{"formula": "NpSiH", "sg": "Cmcm, #63", "xc": "r²SCAN", "mean atomic volume [Å³/atom]": 15}
{"formula": "zinc-blende chromium(III) nitride", "xc": "r²SCAN", "mean atomic volume [Å³/atom]": 11, "experiment": "CrN (Fm-3m): volume = 8.92 Å³/atom (diffraction)"}
{"formula": "Au3AlSn2", "sg": "Pm, #6", "xc": "r²SCAN", "mean atomic volume [Å³/atom]": 20}
{"formula": "RbSrSb", "sg": "Pnma", "xc": "r2SCAN+rVV10", "mean atomic volume [Å³/atom]": 41}